ThCr2Si2-type BaFe2As2 by GGA-PBEsol -> density of states within about 0.4 eV of the Fermi level 0.743 states/eV per atom
Fe3CoNi8 in #10, neutral Fe antisite on the Ni site (site 2 of 5), periodic cell with 24 atoms by LDA -> density of states within about 0.4 eV of the Fermi level 0.908 states/eV per atom, spin polarisation near the Fermi level -40.75 %, net spin moment of the cell 30.42 μB, largest spin moment on one atom 2.632 μB
B20 CoSi, Fe-on-Co substitution, x_Fe = 12.5% by GGA-PBEsol -> lattice constant a 4.391 Å, mean distance from the doped site to its 13 nearest neighbours 2.512 Å, change in volume per atom 0.303 %
Cs2NiF6(1 1 0) surface in #225, film thickness 6.2 Å by GGA-PBEsol -> electron affinity 5.63 eV
Ta2Se3S in #156, neutral missing Ta atom (next to 6 Se), pure-element reservoirs, 24-atom supercell by LDA (remark: doubtful: it includes the strain energy of another functional's geometry) -> defect formation energy 3.60 eV
MoSi2-type Au2Al(0 0 1) surface, film thickness 8.7 Å by LDA (remark: doubtful: it includes the strain energy of another functional's geometry) -> surface energy 1.67 J/m2
Li2BiNbO6 in #148, Sn-on-Nb substitution, 1 out of 4 by GGA-PBEsol -> theoretical widest gap near the Fermi level 1.090 eV, theoretical gap between filled and empty levels 0.000 eV
wurtzite ZnSe(10-10) surface, film thickness 6.9 Å by HSE06@PBE -> electron affinity 3.48 eV; vs measured: ZnSe (F-43m): electron affinity 4.09 eV (300 K)
IrCoAl2(1 1 0) surface in #225, film thickness 16.5 Å by RPBE -> work function 4.78 eV
MoSe2, nanosheet by SCAN -> electron affinity 3.80 eV
TaMoS4 in #6, nanosheet, 1 ML by PW91 -> density of states within about 0.2 eV of the Fermi level 0.475 states/eV per atom
Fe2P-type Pt2Ge(10-10) surface in #189, film thickness 5.9 Å by GGA-PBEsol -> mean distance to the nearest neighbour 2.512 Å, distance between the film's outermost nuclei 4.180 Å, shortest distance between two atoms 2.502 Å
LiInO2 in I41/amd, Hg substituting for In, 1 in 8 by r²SCAN -> theoretical widest gap near the Fermi level 0.964 eV, theoretical gap between filled and empty levels 0.140 eV; vs measured: LiInO2 (I41/amd): optical gap 4.0 eV (from a Tauc plot, at an unstated temperature, by diffuse reflectance, on a powder)
rhombohedral Sb2Te3, Mg-on-Sb substitution, x_Mg = 25% by r2SCAN+D3(BJ) -> theoretical gap between filled and empty levels 0.000 eV
Zn2SiO4-II, neutral Zn antisite on the Si site, pure-element reservoirs, 28-atom supercell by MACE-MPA-0 (machine-learned potential) -> defect formation energy 7.71 eV
SnSi5Ge6 in #6 by GGA-PBE -> energy of formation 0.06 eV/atom